Relaxed structures from a DFT study of interstitial Au in AlP (F-43m)

They can include metastable forms and reference structures, such as a clean host or a free molecule. Learned potentials proposed many of the starting structures, and made any amorphous part.

A periodic cell (Al27AuP27, charge +3), relaxed in r2SCAN:
55
Lattice="-8.2175 0 8.2175 0 8.2175 8.2175 -8.2175 8.2175 0" pbc="T T T"
Al -0.075 0.091 0.077
Al -2.681 2.685 0.067
Al -5.488 5.5 0.082
Al -2.672 0.083 2.676
Al -0.062 2.69 2.683
Al -5.476 2.753 2.749
Al -8.204 5.478 2.757
Al -2.749 5.477 2.752
Al -5.476 8.201 2.756
P -4.11 4.099 4.113
P -6.842 6.831 4.117
P -9.579 9.574 4.14
Al -5.481 0.11 5.48
Al -8.213 2.758 5.485
Al -2.745 2.754 5.478
Al -10.886 5.497 5.473
Al -5.478 5.472 5.48
Al -0.078 5.505 5.493
Al -8.204 8.2 5.485
Al -2.754 8.201 5.479
Al -5.477 10.869 5.48
P -6.848 4.103 6.849
P -4.115 6.83 6.844
P -9.583 6.85 6.867
P -12.311 9.591 6.868
P -6.862 9.562 6.863
P -9.59 12.304 6.859
Al -5.484 2.756 8.214
Al -8.211 5.478 8.209
Al -2.753 5.48 8.207
Al -10.947 8.23 8.23
Al -5.482 8.201 8.206
Al -8.217 10.953 8.221
P -9.589 4.12 9.589
P -12.307 6.852 9.598
P -6.87 6.852 9.579
P -15.039 9.577 9.6
P -9.588 9.591 9.588
P -4.138 9.573 9.583
P -12.319 12.304 9.586
P -6.856 12.304 9.594
P -9.588 15.024 9.592
Al -5.472 5.5 10.88
Al -8.228 8.231 10.947
Al -10.955 10.953 10.957
P -9.594 6.853 12.309
P -12.311 9.562 12.313
P -6.869 9.593 12.312
P -15.109 12.246 12.277
P -9.586 12.305 12.32
P -12.272 15.13 12.266
Au -13.711 13.726 13.71
P -9.597 9.578 15.039
P -12.278 12.242 15.115
P -15.133 15.139 15.138

A periodic cell (Al27AuP27, charge +3, net moment 2 μB), relaxed in r2SCAN with forces of up to 0.13 eV/Å left:
55
Lattice="-8.2175 0 8.2175 0 8.2175 8.2175 -8.2175 8.2175 0" pbc="T T T"
Al -0.089 0.07 0.071
Al -2.681 2.678 0.075
Al -5.461 5.482 0.1
Al -2.672 0.064 2.663
Al -0.078 2.666 2.661
Al -5.473 2.747 2.755
Al -8.197 5.474 2.762
Al -2.75 5.474 2.76
Al -5.472 8.201 2.763
P -4.112 4.106 4.119
P -6.84 6.838 4.116
P -9.582 9.572 4.142
Al -5.482 0.099 5.476
Al -2.748 2.747 5.47
Al -8.214 2.751 5.492
Al -10.867 5.479 5.497
Al -5.478 5.475 5.482
Al -0.098 5.478 5.456
Al -8.193 8.2 5.486
Al -2.761 8.207 5.48
Al -5.478 10.884 5.478
P -6.845 4.108 6.846
P -4.117 6.843 6.845
P -9.572 6.861 6.867
P -12.303 9.59 6.876
P -6.856 9.578 6.859
P -9.588 12.311 6.868
Al -5.491 2.749 8.207
Al -8.206 5.475 8.207
Al -2.762 5.478 8.197
Al -10.936 8.222 8.237
Al -5.482 8.206 8.201
Al -8.212 10.95 8.223
P -9.589 4.134 9.589
P -12.301 6.863 9.606
P -6.871 6.869 9.576
P -15.037 9.572 9.592
P -9.587 9.6 9.588
P -4.137 9.578 9.59
P -12.314 12.31 9.588
P -6.855 12.309 9.596
P -9.587 15.018 9.594
Al -5.502 5.481 10.858
Al -8.234 8.23 10.944
Al -10.955 10.95 10.96
P -9.601 6.87 12.312
P -12.316 9.578 12.318
P -6.872 9.595 12.313
P -15.124 12.257 12.27
P -9.582 12.31 12.316
P -12.258 15.112 12.27
Au -13.719 13.749 13.697
P -9.6 9.586 15.044
P -12.272 12.267 15.119
P -15.129 15.118 15.154

A periodic cell (Al27AuP27, charge +1), relaxed in r2SCAN with forces of up to 0.12 eV/Å left:
55
Lattice="-8.2175 0 8.2175 0 8.2175 8.2175 -8.2175 8.2175 0" pbc="T T T"
Al -2.634 2.609 0.055
Al -5.448 5.478 0.072
Al -5.457 2.731 2.742
Al -8.193 5.467 2.746
Al -2.734 5.46 2.741
Al -5.475 8.191 2.749
Al -8.247 10.834 2.656
P -4.101 4.105 4.107
P -6.841 6.839 4.121
P -9.582 9.556 4.104
Al -5.48 0.06 5.472
Al -8.207 2.744 5.482
Al -2.734 2.729 5.461
Al -10.815 5.514 5.541
Al -5.473 5.463 5.481
Al -0.066 5.489 5.452
Al -8.203 8.21 5.476
Al -2.745 8.196 5.482
Al -5.492 10.788 5.517
P -4.117 6.843 6.849
P -12.319 9.609 6.85
P -9.596 12.319 6.834
P -6.857 4.12 6.854
P -9.561 6.91 6.897
P -6.886 9.581 6.888
Al -5.482 2.744 8.206
Al -8.224 5.473 8.22
Al -2.741 5.467 8.199
Al -5.471 8.216 8.209
Al -10.966 8.257 8.245
Al -8.239 10.985 8.239
P -6.908 6.919 9.548
P -9.574 4.09 9.591
P -12.301 6.864 9.61
P -15.037 9.538 9.551
P -9.622 9.645 9.612
P -4.097 9.555 9.597
P -12.343 12.344 9.572
P -6.835 12.314 9.599
P -9.55 15.028 9.556
Al -5.543 5.532 10.81
Al -10.88 16.419 10.893
Al -8.252 8.261 10.961
Al -10.99 11.001 10.987
P -15.246 12.345 12.181
P -9.61 6.87 12.306
P -12.324 9.562 12.326
P -6.857 9.611 12.316
P -9.572 12.341 12.338
P -12.318 15.174 12.277
Au -13.29 13.168 13.315
P -9.542 9.536 15.046
P -15.022 15.023 15.03
P -12.184 12.309 15.264
Al -16.393 16.38 16.404

A periodic cell (Al27AuP27, charge -1), relaxed in r2SCAN:
55
Lattice="-8.2175 0 8.2175 0 8.2175 8.2175 -8.2175 8.2175 0" pbc="T T T"
Al -2.706 2.7 0.015
Al -5.467 5.472 0.028
Al -2.708 0.011 2.713
Al -5.468 2.728 2.741
Al -0.013 2.702 2.711
Al -8.173 5.482 2.736
Al -2.731 5.47 2.737
Al -5.476 8.179 2.742
P -4.111 4.115 4.114
P -6.857 6.863 4.128
P -9.581 9.579 4.101
Al -5.465 0.02 5.468
Al -8.19 2.745 5.479
Al -10.816 5.522 5.524
Al -5.484 5.485 5.487
Al -0.025 5.471 5.468
Al -8.234 8.22 5.491
Al -2.744 8.183 5.479
Al -10.955 10.947 5.473
Al -5.548 10.783 5.554
P -12.33 9.593 6.847
P -9.592 12.327 6.839
P -6.859 4.128 6.862
P -9.583 6.914 6.918
P -4.127 6.864 6.862
P -6.94 9.562 6.943
Al -5.477 2.742 8.191
Al -8.225 5.481 8.23
Al -2.734 5.483 8.178
Al -5.488 8.219 8.238
Al -10.961 8.289 8.281
Al -8.29 10.966 8.292
P -12.343 12.363 9.467
P -9.577 4.098 9.579
P -12.313 6.85 9.59
P -6.913 6.909 9.591
P -15.048 9.57 9.573
P -4.098 9.577 9.581
P -6.835 12.324 9.594
P -9.565 15.055 9.568
P -9.692 9.697 9.695
Al -5.514 5.521 10.822
Al -8.278 8.287 10.966
Al -11.143 11.148 11.143
P -9.59 6.853 12.321
P -6.846 9.595 12.333
P -15.203 12.297 12.315
P -9.469 12.366 12.344
P -12.302 15.199 12.306
P -12.361 9.48 12.358
Au -12.68 12.63 12.691
P -9.57 9.57 15.048
P -15.041 15.041 15.042
P -12.311 12.299 15.207
Al -16.408 16.408 16.411

A periodic cell (Al27AuP27, net moment 1 μB), relaxed in r2SCAN with forces of up to 0.11 eV/Å left:
55
Lattice="-8.2175 0 8.2175 0 8.2175 8.2175 -8.2175 8.2175 0" pbc="T T T"
Al -2.689 2.682 0.017
Al -5.47 5.473 0.029
Al -5.465 2.733 2.743
Al -8.184 5.48 2.741
Al -2.735 5.467 2.74
Al -10.911 8.219 2.698
Al -5.482 8.184 2.743
Al -8.229 10.9 2.695
P -4.112 4.116 4.115
P -6.855 6.857 4.13
P -9.585 9.579 4.101
Al -5.475 0.02 5.477
Al -8.192 2.738 5.487
Al -2.739 2.734 5.469
Al -5.484 5.48 5.489
Al -0.024 5.474 5.474
Al -8.228 8.224 5.482
Al -2.74 8.187 5.486
Al -10.795 5.547 5.558
Al -5.554 10.782 5.561
P -12.327 9.597 6.846
P -9.596 12.325 6.84
P -6.861 4.127 6.864
P -9.567 6.931 6.931
P -4.127 6.86 6.86
P -6.935 9.566 6.937
Al -5.483 2.737 8.195
Al -8.229 5.475 8.232
Al -2.738 5.481 8.188
Al -5.479 8.225 8.232
Al -10.976 8.282 8.281
Al -8.281 10.981 8.282
P -12.355 12.361 9.508
P -9.58 4.095 9.585
P -12.318 6.847 9.597
P -6.931 6.932 9.569
P -15.048 9.56 9.565
P -4.097 9.578 9.588
P -6.838 12.323 9.599
P -9.561 15.046 9.564
P -9.677 9.686 9.679
Al -5.554 5.549 10.797
Al -8.279 8.283 10.98
Al -11.079 11.079 11.081
P -9.595 6.849 12.324
P -6.845 9.598 12.329
P -15.187 12.305 12.292
P -12.305 15.18 12.302
P -12.358 9.511 12.359
P -9.508 12.36 12.356
Au -12.724 12.701 12.729
P -15.035 15.033 15.04
P -9.561 9.56 15.052
P -12.29 12.3 15.191
Al -16.404 16.398 16.408

A periodic cell (Al27AuP27, charge +2, net moment 1 μB), relaxed in r2SCAN with forces of up to 0.19 eV/Å left:
55
Lattice="-8.2175 0 8.2175 0 8.2175 8.2175 -8.2175 8.2175 0" pbc="T T T"
Al -2.625 2.626 0.042
Al -5.465 5.49 0.079
Al -2.633 0.017 2.637
Al -0.026 2.632 2.637
Al -5.455 2.742 2.744
Al -8.193 5.471 2.748
Al -2.735 5.468 2.742
Al -5.477 8.193 2.75
P -4.099 4.109 4.104
P -6.843 6.834 4.122
P -9.581 9.563 4.109
Al -5.476 0.084 5.475
Al -8.2 2.741 5.486
Al -2.738 2.742 5.461
Al -10.804 5.546 5.482
Al -5.475 5.463 5.481
Al -0.075 5.494 5.469
Al -8.206 8.204 5.472
Al -2.749 8.195 5.483
Al -5.511 10.787 5.5
P -4.12 6.837 6.848
P -9.602 12.314 6.845
P -6.851 4.112 6.854
P -9.569 6.889 6.904
P -12.312 9.609 6.854
P -6.895 9.562 6.898
Al -5.482 2.742 8.203
Al -8.214 5.464 8.219
Al -2.748 5.471 8.199
Al -5.469 8.206 8.212
Al -10.966 8.257 8.247
Al -8.241 10.981 8.241
P -9.546 15.02 9.55
P -9.58 4.093 9.589
P -12.303 6.86 9.609
P -6.905 6.896 9.567
P -15.037 9.535 9.551
P -9.615 9.631 9.614
P -4.104 9.564 9.586
P -12.341 12.327 9.576
P -6.842 12.309 9.604
Al -5.497 5.541 10.809
Al -8.247 8.259 10.967
Al -10.985 10.987 10.984
P -9.607 6.864 12.308
P -12.326 9.557 12.326
P -6.854 9.611 12.311
P -15.233 12.283 12.265
P -9.57 12.323 12.338
P -12.293 15.2 12.278
Au -13.29 13.241 13.32
P -9.545 9.534 15.041
P -15.022 15.029 15.027
P -12.267 12.261 15.25
Al -16.395 16.39 16.4

A periodic cell (Al27AuP27, charge +2, net moment 1 μB), relaxed in r2SCAN with forces of up to 0.12 eV/Å left:
55
Lattice="-8.2175 0 8.2175 0 8.2175 8.2175 -8.2175 8.2175 0" pbc="T T T"
Al -2.698 2.661 0.039
Al -0.02 2.742 2.737
Al -5.438 2.702 2.763
Al -5.569 8.355 2.823
Al -2.629 5.46 2.881
P -4.117 4.129 4.11
P -6.856 6.84 4.094
P -9.614 9.6 4.093
Al -8.213 8.256 5.413
Al -5.604 10.918 5.429
Al -8.181 2.719 5.5
Al -2.742 2.764 5.468
Al -5.473 5.495 5.485
Al -13.662 8.19 5.492
Al -2.742 8.218 5.529
Al -8.235 13.683 5.51
P -6.831 4.118 6.841
P -9.542 6.833 6.827
P -12.338 9.628 6.832
P -4.113 6.844 6.862
P -6.885 9.567 6.872
P -9.597 12.317 6.871
Al -5.788 13.415 8.002
Au -11.691 5.96 8.053
Al -10.843 8.418 8.136
Al -5.479 2.763 8.225
Al -8.162 5.469 8.232
Al -5.478 8.201 8.223
Al -8.254 10.931 8.226
Al -10.972 13.686 8.23
Al -8.233 16.415 8.246
P -9.591 4.134 9.585
P -6.836 6.848 9.604
P -15.09 9.616 9.571
P -4.11 9.565 9.591
P -12.328 12.319 9.603
P -6.88 12.254 9.639
P -9.599 15.052 9.589
P -9.56 9.586 9.689
P -12.04 7.17 9.987
Al -8.233 13.7 10.945
Al -8.16 8.191 11.012
Al -10.979 10.977 10.992
Al -13.695 13.682 10.957
Al -10.96 16.416 10.954
P -15.104 12.347 12.318
P -9.534 12.295 12.322
P -12.327 15.051 12.32
P -9.536 6.884 12.41
P -12.327 9.624 12.396
P -6.804 9.577 12.361
Al -10.923 13.67 13.582
P -12.273 12.192 14.984
P -9.554 9.576 15.078
P -15.091 15.076 15.057

A periodic cell (Al27AuP27, charge +2, net moment 1 μB), relaxed in r2SCAN:
55
Lattice="-8.2175 0 8.2175 0 8.2175 8.2175 -8.2175 8.2175 0" pbc="T T T"
Al -0.069 0.076 0.072
Al -2.678 2.676 0.068
Al -5.486 5.492 0.076
Al -2.678 0.07 2.682
Al -5.479 2.75 2.748
Al -0.062 2.681 2.683
Al -8.208 5.476 2.754
Al -2.749 5.475 2.752
Al -5.477 8.201 2.756
P -4.11 4.103 4.113
P -6.844 6.835 4.117
P -9.583 9.579 4.137
Al -5.483 0.099 5.481
Al -2.744 2.749 5.481
Al -8.214 2.752 5.482
Al -10.891 5.488 5.476
Al -5.478 5.469 5.481
Al -0.072 5.494 5.488
Al -8.204 8.201 5.484
Al -2.753 8.201 5.479
Al -5.477 10.88 5.48
P -6.848 4.105 6.848
P -4.114 6.835 6.845
P -9.582 6.855 6.864
P -12.311 9.594 6.867
P -6.859 9.571 6.861
P -9.589 12.31 6.861
Al -5.481 2.75 8.214
Al -8.211 5.475 8.209
Al -2.749 5.476 8.21
Al -10.949 8.222 8.228
Al -5.48 8.201 8.206
Al -8.219 10.948 8.222
P -9.588 4.123 9.59
P -12.311 6.856 9.599
P -6.867 6.856 9.577
P -15.041 9.581 9.597
P -9.588 9.589 9.587
P -4.135 9.578 9.587
P -12.317 12.309 9.585
P -6.859 12.31 9.593
P -9.589 15.037 9.592
Al -5.475 5.49 10.884
Al -8.227 8.223 10.949
Al -10.954 10.949 10.955
P -9.596 6.857 12.312
P -12.314 9.571 12.316
P -6.87 9.597 12.31
P -15.121 12.257 12.267
P -9.587 12.311 12.318
P -12.274 15.137 12.264
Au -13.705 13.719 13.712
P -9.594 9.581 15.042
P -12.268 12.251 15.129
P -15.132 15.147 15.134

A periodic cell (Al27AuP27, charge +1), relaxed in r2SCAN with forces of up to 0.14 eV/Å left:
55
Lattice="-8.2175 0 8.2175 0 8.2175 8.2175 -8.2175 8.2175 0" pbc="T T T"
Al -2.676 2.638 0.084
Al -5.481 5.513 0.07
Al -2.727 0.024 2.703
Al -0.099 2.649 2.664
Al -5.508 2.776 2.736
Al -2.778 5.499 2.736
Al -8.238 5.498 2.752
Al -5.505 8.237 2.754
P -4.141 4.14 4.103
P -6.875 6.873 4.113
P -9.632 9.586 4.123
Al -0.117 5.506 5.426
Al -5.515 0.124 5.479
Al -8.25 2.78 5.482
Al -2.777 2.772 5.468
Al -10.917 5.517 5.514
Al -5.508 5.501 5.476
Al -8.234 8.236 5.482
Al -2.785 8.241 5.475
Al -5.502 10.914 5.486
P -6.88 4.143 6.847
P -4.143 6.874 6.841
P -9.624 12.355 6.837
P -9.602 6.908 6.875
P -12.351 9.637 6.854
P -6.893 9.621 6.857
Al -5.511 2.779 8.214
Al -8.247 5.499 8.212
Al -2.779 5.499 8.203
Al -5.509 8.242 8.198
Al -0.046 8.233 8.245
Al -10.985 8.271 8.224
Al -8.253 11.002 8.213
P -9.613 4.134 9.591
P -12.335 6.906 9.601
P -6.911 6.916 9.557
P -15.074 9.585 9.567
P -9.626 9.65 9.582
P -4.152 9.583 9.607
P -12.361 12.363 9.587
P -6.881 12.357 9.584
P -9.611 15.06 9.582
Al -5.541 5.532 10.873
Al -8.263 8.274 10.942
Al -10.99 11.004 10.956
P -15.222 12.324 12.187
P -9.646 6.911 12.291
P -12.348 9.623 12.315
P -6.901 9.646 12.306
P -9.623 12.36 12.33
P -12.355 15.161 12.302
Au -13.689 13.504 13.683
P -9.59 9.578 15.048
P -15.11 15.139 15.069
P -12.22 12.301 15.217

A periodic cell (Al27AuP27, charge +1), relaxed in r2SCAN:
55
Lattice="-8.2175 0 8.2175 0 8.2175 8.2175 -8.2175 8.2175 0" pbc="T T T"
Al -2.603 2.623 0.082
Al -5.447 5.49 0.078
Al -8.222 10.819 2.695
Al -5.442 2.732 2.753
Al -8.19 5.459 2.754
Al -2.714 5.462 2.754
Al -5.46 8.179 2.77
P -4.082 4.103 4.118
P -6.829 6.826 4.13
P -9.58 9.54 4.117
Al -5.469 0.033 5.49
Al -8.188 2.738 5.496
Al -10.842 5.518 5.514
Al -5.454 5.459 5.494
Al -8.198 8.189 5.478
Al -2.712 8.187 5.498
Al -10.935 10.943 5.475
Al -5.268 10.647 5.746
P -9.563 12.324 6.829
P -6.832 4.109 6.868
P -4.091 6.838 6.86
P -9.558 6.887 6.896
P -12.307 9.599 6.855
P -6.889 9.558 6.903
Al -8.204 5.468 8.226
Al -10.949 8.25 8.248
Al -5.451 8.216 8.213
Al -13.68 10.95 8.224
Al -8.223 10.992 8.249
Al -10.933 13.673 8.209
P -6.894 6.948 9.525
P -9.544 4.093 9.616
P -12.286 6.86 9.62
P -15.017 9.532 9.579
P -9.607 9.644 9.613
P -4.081 9.558 9.604
P -12.328 12.345 9.582
P -6.819 12.317 9.607
P -9.549 15.03 9.578
Al -5.536 5.567 10.784
Al -10.904 16.398 10.928
Al -8.231 8.267 10.965
Al -10.974 10.999 10.994
P -15.335 12.513 12.028
P -9.603 6.89 12.31
P -12.283 9.536 12.341
P -6.832 9.604 12.33
P -12.325 15.101 12.314
P -9.562 12.331 12.352
Au -13.383 12.917 13.272
Al -8.273 5.521 13.663
P -15.022 15.025 15.049
P -9.524 9.538 15.068
P -12.144 12.345 15.278
Al -16.38 16.379 16.432

A periodic cell (Al27AuP27, net moment 1 μB), relaxed in r2SCAN:
55
Lattice="-8.2175 0 8.2175 0 8.2175 8.2175 -8.2175 8.2175 0" pbc="T T T"
Au -2.7 2.732 2.728
Al -8.211 5.484 2.731
P -6.841 6.857 4.09
P -4.186 4.207 4.185
P -9.49 9.521 4.199
Al -5.474 0.011 5.474
Al -8.208 2.747 5.468
Al -10.95 5.482 5.467
Al -5.547 5.55 5.55
Al -8.139 8.149 5.538
Al -10.953 10.973 5.506
P -6.835 4.109 6.837
P -9.591 6.859 6.836
P -4.091 6.857 6.843
P -12.322 9.592 6.844
P -6.835 9.611 6.842
P -9.573 12.344 6.848
Al -8.116 5.558 8.122
Al -5.529 8.151 8.149
Al -8.21 0.009 8.203
Al -5.472 2.742 8.21
Al -13.691 5.491 8.208
Al -2.73 5.484 8.213
Al -10.948 8.222 8.213
Al -8.21 10.964 8.213
P -9.487 4.218 9.477
P -4.191 9.536 9.492
P -12.318 6.856 9.575
P -6.833 6.859 9.589
P -15.058 9.592 9.574
P -9.577 9.595 9.579
P -12.317 12.333 9.575
P -6.847 12.346 9.573
P -9.574 15.074 9.574
Al -10.947 5.485 10.941
Al -13.687 8.22 10.944
Al -16.394 10.975 10.943
Al -10.948 10.96 10.947
Al -13.682 13.699 10.948
Al -8.209 8.222 10.95
Al -5.499 10.978 10.953
Al -10.949 16.404 10.95
P -9.579 6.853 12.314
P -12.318 9.592 12.314
P -6.841 9.595 12.321
P -15.051 12.345 12.323
P -9.58 12.336 12.316
P -12.325 15.074 12.323
Al -8.21 5.489 13.688
Al -10.948 8.219 13.683
Al -13.683 10.963 13.682
P -9.577 9.595 15.049
P -12.328 12.345 15.05
P -15.06 15.078 15.055
Al -10.944 10.978 16.394

A periodic cell (Al27AuP27, charge -1), relaxed in r2SCAN:
55
Lattice="-8.2175 0 8.2175 0 8.2175 8.2175 -8.2175 8.2175 0" pbc="T T T"
Au -4.33 3.873 1.137
Al -2.859 5.394 2.607
Al -8.232 5.546 2.764
Al -10.919 8.238 2.767
Al -5.537 2.718 2.874
P -6.832 6.91 4.122
P -9.565 9.647 4.118
P -4.142 4.133 4.222
Al -5.477 0.031 5.474
Al -8.217 2.772 5.467
Al -2.737 2.783 5.499
Al -10.92 5.547 5.452
Al -5.475 5.526 5.514
Al -8.186 8.283 5.497
P -6.843 4.14 6.839
P -4.094 6.898 6.848
P -12.33 9.623 6.831
P -9.579 12.373 6.842
P -9.56 6.908 6.851
P -6.812 9.659 6.869
Al -10.814 2.709 8.15
Al -8.21 0.03 8.208
Al -5.472 2.772 8.21
Al -8.17 5.522 8.208
Al -2.725 5.525 8.216
Al -13.728 5.629 8.17
Al -5.459 8.243 8.225
Al -10.95 8.289 8.208
Al -8.223 11.013 8.227
P -9.463 4.13 9.542
P -6.836 6.896 9.588
P -12.342 7.014 9.56
P -4.074 9.514 9.608
P -15.067 9.622 9.57
P -9.583 9.636 9.578
P -12.319 12.371 9.579
P -6.96 12.391 9.618
P -9.573 15.118 9.587
Al -8.182 2.782 10.945
Al -8.27 8.207 10.936
Al -5.467 5.524 10.957
Al -13.692 8.289 10.952
Al -10.949 10.998 10.954
P -9.67 6.806 12.227
P -12.323 9.634 12.321
P -6.919 9.555 12.345
P -15.059 12.374 12.322
P -9.579 12.374 12.322
P -12.318 15.118 12.329
Al -8.262 5.508 13.638
Al -10.962 8.205 13.63
Al -13.672 11.016 13.678
P -12.282 12.391 14.942
P -9.553 9.553 14.983
P -15.112 15.111 15.008

A periodic cell (Al27AuP27, charge -1), relaxed in r2SCAN with forces of up to 0.13 eV/Å left:
55
Lattice="-8.2175 0 8.2175 0 8.2175 8.2175 -8.2175 8.2175 0" pbc="T T T"
P -4.113 4.128 4.066
P -6.886 6.864 4.064
P -9.612 9.6 4.074
Al -2.732 2.759 5.445
Al -5.504 5.487 5.425
Al -8.244 8.232 5.446
Al -11.062 5.588 5.473
Al -5.541 0.068 5.583
Al -7.416 1.844 6.413
P -6.845 4.176 6.83
P -9.61 6.871 6.829
P -4.145 6.867 6.787
P -12.266 9.62 6.828
P -6.876 9.616 6.814
P -9.617 12.357 6.83
Al -5.516 2.714 8.158
Al -8.235 5.483 8.179
Al -2.8 5.498 8.187
Al -10.944 8.248 8.208
Al -5.501 8.233 8.173
Al -8.239 10.986 8.195
Al -5.5 13.688 8.201
Al -8.257 16.398 8.229
P -6.874 6.86 9.534
P -4.123 9.613 9.523
P -12.425 12.35 9.509
P -9.666 15.102 9.549
P -9.602 4.132 9.567
P -12.346 6.877 9.557
P -15.113 9.6 9.583
P -9.607 9.631 9.585
P -6.881 12.362 9.571
Al -8.235 2.751 10.943
Al -10.967 5.508 10.929
Al -5.5 5.516 10.932
Al -13.727 8.241 10.938
Al -8.23 8.222 10.905
Al -2.801 8.23 10.941
Al -11.053 10.996 10.873
Al -5.465 10.982 10.882
Al -8.292 13.758 10.893
P -9.929 12.615 12.08
P -6.734 9.513 12.174
P -9.585 6.869 12.304
P -12.344 9.61 12.295
P -15.079 12.349 12.298
P -12.43 15.156 12.332
Au -8.088 11.414 12.707
Al -8.226 5.477 13.681
Al -10.966 8.233 13.664
Al -13.707 10.982 13.671
P -12.337 12.35 15.05
P -9.661 9.532 15.119
P -15.097 15.032 15.071
Al -10.96 10.974 16.409

A periodic cell (Al27AuP27, charge +2, net moment 1 μB), relaxed in r2SCAN with forces of up to 0.28 eV/Å left:
55
Lattice="-8.2175 0 8.2175 0 8.2175 8.2175 -8.2175 8.2175 0" pbc="T T T"
Al -0.051 2.737 2.74
Al -2.787 5.475 2.749
Al -5.563 8.203 2.752
P -4.151 4.106 4.106
P -6.926 6.829 4.129
P -9.64 9.606 4.111
Al -2.788 2.747 5.481
Al -5.482 5.472 5.476
Al -0.061 5.47 5.472
Al -2.791 8.19 5.473
Al -8.238 8.314 5.476
Al -5.545 10.973 5.459
Au -8.935 5.128 5.594
Al -11.309 5.757 5.713
P -12.403 9.592 6.831
P -9.638 12.324 6.843
P -6.852 4.087 6.865
P -4.153 6.843 6.851
P -6.863 9.617 6.857
P -9.566 7.004 6.988
Al -2.788 5.46 8.2
Al -5.496 8.23 8.208
Al -0.06 8.202 8.215
Al -8.282 10.95 8.193
Al -2.756 10.963 8.217
Al -5.564 13.709 8.217
Al -8.215 5.477 8.336
Al -11.142 8.254 8.289
Al -13.74 10.901 8.266
P -9.634 4.116 9.595
P -12.42 6.822 9.614
P -6.842 6.873 9.607
P -9.642 9.55 9.554
P -15.139 9.565 9.597
P -4.13 9.601 9.571
P -12.392 12.33 9.575
P -6.874 12.291 9.551
P -9.654 15.06 9.57
Al -8.226 13.716 10.839
Al -8.283 8.184 10.947
Al -2.755 8.247 10.938
Al -11.143 10.83 10.867
Al -5.489 10.961 10.939
Al -5.539 5.453 10.97
P -9.458 12.014 11.992
P -9.64 6.844 12.323
P -12.415 9.553 12.35
P -6.86 9.552 12.263
P -15.13 12.329 12.323
P -12.403 15.121 12.28
Al -5.562 8.218 13.704
Al -8.205 10.784 13.714
P -9.647 9.562 15.061
P -12.4 12.316 15.087
P -15.134 15.064 15.057

A periodic cell (Al27AuP27, charge +1), relaxed in r2SCAN with forces of up to 0.19 eV/Å left:
55
Lattice="-8.2175 0 8.2175 0 8.2175 8.2175 -8.2175 8.2175 0" pbc="T T T"
Al -5.478 5.471 0.009
Al -2.705 0.03 2.722
Al -2.797 5.468 2.817
Al -5.415 8.087 2.843
Al -8.155 10.984 2.866
P -4.131 4.074 4.149
P -9.566 9.595 4.123
P -6.858 6.795 4.152
Al -2.82 8.092 5.438
Al -5.496 5.429 5.518
Al -10.944 5.51 5.459
Al -13.668 8.231 5.468
Al -8.2 8.221 5.491
Al -10.939 10.945 5.501
Al -5.468 10.945 5.481
Al -8.209 13.686 5.496
P -9.588 6.873 6.84
P -6.873 4.07 6.887
P -4.133 6.799 6.878
P -12.306 9.575 6.859
P -6.831 9.592 6.851
P -9.567 12.317 6.857
Al -8.216 5.545 8.223
Al -10.948 8.208 8.239
Al -5.475 8.218 8.222
Al -8.207 10.941 8.226
Al -2.846 10.994 8.172
Al -10.934 13.674 8.225
Al -8.192 16.301 8.198
Al -13.61 10.95 8.255
Au -8.487 2.321 8.518
P -9.616 4.215 9.62
P -12.311 6.815 9.599
P -6.832 6.866 9.603
P -9.579 9.578 9.597
P -4.102 9.594 9.579
P -12.293 12.343 9.616
P -6.837 12.317 9.586
P -9.58 15.051 9.593
P -14.873 9.559 9.729
Al -8.207 13.676 10.948
Al -8.223 8.206 10.966
Al -10.945 10.935 10.962
Al -5.478 10.943 10.954
Al -13.663 13.725 10.958
P -9.582 6.814 12.331
P -12.318 9.568 12.338
P -6.84 9.574 12.319
P -9.6 12.346 12.306
P -12.295 15.107 12.306
P -15.012 12.375 12.357
Al -8.236 10.953 13.622
P -9.707 9.57 14.894
P -12.346 12.377 15.023
P -15.026 15.057 15.042

A periodic cell (Al27AuP27, charge +1), relaxed in r2SCAN with forces of up to 0.16 eV/Å left:
55
Lattice="-8.2175 0 8.2175 0 8.2175 8.2175 -8.2175 8.2175 0" pbc="T T T"
Al -0.033 2.755 2.732
Al -5.511 8.24 2.75
P -4.165 4.17 4.093
P -6.885 6.874 4.109
P -9.638 9.642 4.105
Al -2.792 2.858 5.482
Al -5.522 5.511 5.489
Al -8.188 8.246 5.505
Al -2.78 8.24 5.481
Al -5.506 10.979 5.48
Au -11.082 8.04 5.578
P -6.882 4.116 6.845
P -4.153 6.877 6.85
P -6.875 9.64 6.865
P -12.406 9.706 6.878
P -9.615 12.381 6.858
P -9.492 6.825 6.968
Al -13.728 5.525 8.209
Al -2.789 5.509 8.216
Al -5.517 8.242 8.212
Al -0.051 8.242 8.21
Al -8.246 11.01 8.221
Al -2.78 10.978 8.206
Al -5.572 2.781 8.273
Al -8.188 5.401 8.306
Al -10.965 8.264 8.301
P -9.641 4.108 9.611
P -12.363 6.884 9.587
P -6.886 6.878 9.59
P -15.118 9.594 9.601
P -4.175 9.644 9.566
P -9.6 9.651 9.605
P -12.363 12.335 9.583
P -6.884 12.389 9.576
P -9.631 15.092 9.579
Al -5.598 5.405 10.898
Al -2.81 8.251 10.876
Al -5.525 11.016 10.94
Al -8.255 13.737 10.95
Al -10.992 5.519 10.958
Al -8.26 8.244 10.96
Al -10.998 10.979 10.971
P -12.478 15.058 12.19
P -9.624 6.884 12.325
P -12.364 9.613 12.331
P -6.907 9.656 12.294
P -15.129 12.325 12.34
P -9.615 12.359 12.312
Al -8.257 5.518 13.693
Al -5.601 8.269 13.662
Al -8.271 10.981 13.696
Al -10.99 13.652 13.689
P -9.63 9.615 15.061
P -12.369 12.359 15.069
P -15.105 15.104 15.063
